1. MoSSe in No. 6, nanosheet, 2 layers thick: PBE0@PBE computed band gap E_g 2.2 eV; vs observed: MoSSe (P3m1): optical gap 1.68 eV (film, 1 layer, photoluminescence)
2. sodium zinc antimonide (NaZnSb), (100) slab, ≈9-Å-thick layer: DFT-LDA (remark: doubtful: the gap is so narrow that the bands may be crossed or inverted) computed band gap E_g 0.1 eV